Calculated properties

The (100) facet of SiGeO4 (P-421m) (film thickness 4.4 Å) was studied in DFT-PBE, where its valence band maximum below the vacuum level equals 7.86 eV. The (10-10) facet of wurtzite SiC (film thickness: 8.0 Å, termination: H) was studied in DFT-PBEsol, where its valence band maximum below the vacuum level equals 4.97 eV. Within vdW-DF-cx, a sheet of Sb2Te3 (R-3m) (1L) is found to have a valence band maximum below the vacuum level of 5.00 eV. The (010) facet of beta-NbNO (film thickness 10.0 Å) was studied in RPBE, where its valence band maximum below the vacuum level equals 2.95 eV. Within HSE06@PBE, the (100) facet of PbCd2S3 (Imm2) (film thickness 4.2 Å) is found to have a valence band maximum below the vacuum level of 6.17 eV. Within HSE06@PBE, a sheet of rhombohedral MoS2 (2-layer) (remark: doubtful) is found to have a valence band maximum below the vacuum level of 5.61 eV. As measured, MoS2 (2H monolayer, P63/mmc) has an ionisation energy of 6.02 eV (monolayer, UPS). The (11-20) facet of Mg3ZnO4 (R-3m) (film thickness 7.5 Å) was studied in DFT-PBEsol, where its valence band maximum below the vacuum level equals 4.66 eV. Within DFT (LDA), a sheet of MnPtSe2S2 is found to have a valence band maximum below the vacuum level of 5.86 eV. Within DFT-r2SCAN, the (001) facet of CaMoO4 (I41/a) (film thickness 11.1 Å) is found to have a valence band maximum below the vacuum level of 7.73 eV. The (0001) facet of ScInO3 (R-3) (film thickness 14.4 Å) was studied in DFT-PBEsol, where its valence band maximum below the vacuum level equals 6.27 eV. The (10-10) facet of MgZnO2 (R-3m) (film thickness 5.2 Å) was studied in DFT-PBEsol, where its valence band maximum below the vacuum level equals 4.09 eV. Within DFT-r2SCAN, the (11-20) facet of Ge3Si (P3m1) (film thickness: 8.0 Å, termination: H) is found to have a valence band maximum below the vacuum level of 4.89 eV. Within DFT-r2SCAN, the (11-20) facet of GaAlAs2 (R3m) (film thickness 6.0 Å) is found to have a valence band maximum below the vacuum level of 5.46 eV. Within DFT (LDA), the (110) surface of CsKSnCl6 (F-43m) (14.9 Å film) is found to have a valence band maximum below the vacuum level of 7.40 eV. The (010) surface of Mg3Zn2O5 (Immm) (4.2 Å film) was studied in DFT-PBEsol, where its valence band maximum below the vacuum level equals 5.22 eV. Within DFT-PBE, the (010) facet of M-YTaO4 (film thickness 16.6 Å) is found to have a valence band maximum below the vacuum level of 7.09 eV. The (010) facet of HfTiO4 (P21212) (film thickness 7.6 Å) was studied in vdW-DF-cx, where its valence band maximum below the vacuum level equals 6.34 eV. Within PBEsol+D3(BJ), a (10-10) film of CdTe (about 12 Å thick, with Se for the outermost Te) is found to have a valence band maximum below the vacuum level of 5.57 eV. A (110) film of YSc2N3 (about 9 Å thick ({100} on the underlying cubic axes), with In for the outermost Y) was studied in r2SCAN0, where its valence band maximum below the vacuum level equals 5.12 eV. The (11-20) facet of ZnSiN2 (R3m) (film thickness 4.6 Å) was studied in DFT-PBE, where its valence band maximum below the vacuum level equals 5.54 eV. The (010) facet of CuGaSSe (Cc) (film thickness 7.7 Å) was studied in DFT-HSE06, where its valence band maximum below the vacuum level equals 5.98 eV. Within DFT-PBEsol, the (010) facet of GaAl2Sb3 (Imm2) (film thickness 19.6 Å) is found to have a valence band maximum below the vacuum level of 4.71 eV. The (10-10) facet of Sn3SeTe2 (P-3m1) (film thickness 11.3 Å) was studied in DFT-PBE, where its valence band maximum below the vacuum level equals 3.99 eV. Within HSEsol, a sheet of WS2 is found to have a valence band maximum below the vacuum level of 6.22 eV.